First-principles data

With HSE03, we obtain for Mg₃BeS₄ [#121] (on the lattice of BeCd3S4) a computed direct band gap of 4.070 eV and a harmonic mean of the directional hole effective masses of 0.648 m0.
Calculations on SnMgNa₂Cl₆ [#146] with GW (G0W0@HSE06) yield a computed direct band gap of 5.978 eV.
Calculations on PtHfS₄ [#10] with vdW-DF-C09 yield a computed direct band gap of 0.916 eV.
With TASK, we obtain for ordered Sn₀.₀₆₂₅Ge₀.₁₂₅Si₀.₈₁₂₅ [#111] a computed direct band gap of 0.702 eV.
With DFT-HSE06, we obtain for MoAl₆O₁₂ [#148] a computed direct band gap of 3.810 eV.
With DFT-PBEsol, we obtain for Ga₆InAs₅P₂ [#44] a computed direct band gap of 0.489 eV.
Calculations on Al₂BiLaO₆ [#164] with QSGW yield a computed direct band gap of 4.869 eV and a median energy of optical excitations of 10.36 eV.
Calculations on Pb3Sn3SSe5 [P3m1] with DFT-r2SCAN yield a computed direct band gap of 0.289 eV.
With r2SCAN0, we obtain for yttrium orthoaluminate perovskite (+1% biaxial strain in the (001) plane) a computed direct band gap of 8.738 eV.
Calculations on N (nitrogen) [#71] with HSE06+D3 yield a computed direct band gap of 9.719 eV. In the lab, N2 (Pa-3) shows an optical gap of 8.5 eV (film, 6 K, VUV absorption).
With DFT-HSE06, we obtain for NbTaSrBa₃O₉ [#156] (+1% biaxial strain in the (0001) plane) a computed direct band gap of 4.707 eV, an energy difference ΔE with respect to the unstrained lattice of 1.460 meV atom⁻¹ and an average in-plane normal stress (+ tensile, − compressive) of 1.905 GPa.
Calculations on Al₂Ga₄InSb₇ [#160] (-4.5% biaxial strain in the (0001) plane, other dimensions held) with DFT-PBEsol (remark: doubtful: the gap is so narrow that the bands may be crossed or inverted) yield a computed direct band gap of 0.170 eV.
With r2SCAN50, we obtain for Ca₄N₂Se [#63] a computed direct band gap of 4.267 eV.
Calculations on ordered Ta₁.₅Nb₀.₅O₅ [#1] (+3% uniaxial strain along [100], other dimensions held) with evGW0@r2SCAN yield a computed direct band gap of 4.763 eV.
With DFT-HSE06, we obtain for Al₅Sb₃Se₃ [#25] (+1.6% uniaxial strain along [010]) a computed direct band gap of 1.459 eV, a harmonic mean of the directional hole effective masses of 0.283 m0, an energy difference ΔE with respect to the unstrained lattice of 1.582 meV atom⁻¹ and a σ_uniaxial (tensile > 0) of 1.135 GPa.
Calculations on Al5GaP5As [P1] with RS-DDH+SOC yield a computed direct band gap of 2.246 eV.